DFT results

tetragonal HgPdTi2 (space group P4/nmm) by r2SCAN => V/N 17.3 A^3/atom
Cr22VReO72 (space group Pm) by r2SCAN+rVV10 => V/N 13.8 A^3/atom
orthorhombic tantala (space group Cmc2_1), no spin by r2SCAN => V/N 11.9 A^3/atom [lab value: Ta2O5 (Pmmm): volume 12.73 Å³/atom (diffraction)]
NbMoS4 (space group Pmmn), no spin by r2SCAN => V/N 19.5 A^3/atom
tetragonal B2Co2La (space group I4/mmm) by r2SCAN+rVV10 => V/N 13.1 A^3/atom
cubic AgAl5S3Se5 (space group P-43m) by HSE06 => V/N 20.6 A^3/atom
orthorhombic CoSiTa (space group Pnma) by r2SCAN => V/N 13.0 A^3/atom
rhombohedral HfO6Rb3Sb (space group R-3c) by r2SCAN => V/N 17.8 A^3/atom
rhombohedral O8W3Zn3 (space group R-3m) by r2SCAN => V/N 11.1 A^3/atom
rhombohedral F6MgPb (space group R-3) by r2SCAN => V/N 13.7 A^3/atom [lab value: volume 13.88 Å³/atom (diffraction)]
orthorhombic lead uranate (space group Pbcm) by HSE06+D3 => V/N 14.8 A^3/atom
monoclinic GeLi2Se3 (space group P2_1/c) by r2SCAN+rVV10 => V/N 23.9 A^3/atom